Calculated properties

## CeOSe in F4̄3m
MACE-MPA-0 (machine-learned potential) results
frequency of the lowest Γ-point optical mode (negative values denote imaginary frequencies): -136.5 cm⁻¹

## lanthanum oxytelluride in I4/mmm
PBE results
volume: 22.6 Å³ per atom
expt.: volume 22.26 Å³/atom (diffraction)

## Ag₃Au₃Sn₂ in P6̄m2, constrained to the Ag₃Cu₃Sn₂ lattice
r2SCAN results
mean nearest-neighbor separation: 2.803 Å
⟨d_NN⟩ (Au site, 12-fold coordination): 2.864 Å

## indium mononitride, pressure: 3 GPa
r2SCAN results
elastic constant C44: 49.94 GPa
expt.: InN (P63mc): C44 55 GPa (film, grazing-incidence inelastic x-ray scattering)

## PbGeCSe in R3m, pressure: 2 GPa
GLLB-SC results
conduction-band effective mass: 0.38 m_0

## In2GaYN4 in Pm
PBEsol results
bulk modulus: 136 GPa

## MgZn2O3 in P3m1
PBE results
volume: 12.3 Å³ per atom

## titanium monosilicide in Cmmm, +1.6% strain along the [001] axis, no transverse cell relaxation
TPSS results
theoretical band gap E_g: 0.00 eV
expt.: unstrained TiSi (Pnma): band gap 0 eV (metallic, no gap)